Computed values

WC predicts that AgY₅(110) in P4/mmm, #123 (10.0 Å thin film) has a work function of 2.91 eV.
HSE06 gives IrBaGe(100) in P4/nmm, #129 (10.5 Å thin film) a work function of 2.53 eV.
PBEsol predicts that the (11-20) surface of Ag2CuAl2 in R3m (8.6 Å film) has a work function of 4.21 eV.
PBEsol predicts that TiSi(010) in Cmmm, #65 (10.3 Å thin film) has a work function of 3.70 eV.
MS1 gives Ru₃MoSi₂(101) in P4/mmm, #123 (11.0 Å thin film) a work function of 4.33 eV.
PBEsol gives a (100) film of Sc2Te (about 8 Å thick, with Hf for the outermost Sc) a work function of 3.81 eV.
r2SCAN predicts that a (001) slab of MoTa₃ (thickness ≈ 11 Å, indexed as {332} in the underlying cubic cell, Nb substituted for the outermost Ta) has a work function of 3.85 eV.
Experimentally, InSe (R3m) has a work function of 4.5 eV ((001) face, XPS secondary-electron cutoff). r²SCAN+SOC predicts that B1 InSe(001) (17.4 Å thin film) has a work function of 4.25 eV.
optPBE-vdW gives ZnRh₂Ir(100) in I4/mmm, #139 (3.8 Å thin film) a work function of 5.09 eV.
PBEsol predicts that Mo₃W₂Nb(100) in Cmmm, #65 (9.0 Å thin film) has a work function of 4.71 eV.
HISS gives B2 PdCa(110) (9.8 Å thin film) a work function of 3.01 eV.
LDA predicts that the (101) surface of ZrCr2Al4 in I4/mmm (3.9 Å film) has a work function of 4.50 eV.
BEEF-vdW gives the (110) surface of PtCu4 in I4/mmm (7.7 Å film) a work function of 5.08 eV.
MS-B86bl predicts that Pd₂Nb₃(101) in I4/mmm, #139 (11.0 Å thin film) has a work function of 4.10 eV.
PBEsol predicts that a (112̄0) slab of RhBaTeO₆ (around 8 Å in thickness, indices relative to the ordered structure's axes, outermost O exchanged for Se) has a work function of 4.99 eV.
r2SCAN gives a (110) slab of In₂Pd₃Sb (around 12 Å in thickness, indices relative to the ordered structure's axes, outermost In exchanged for Ga) a work function of 4.53 eV.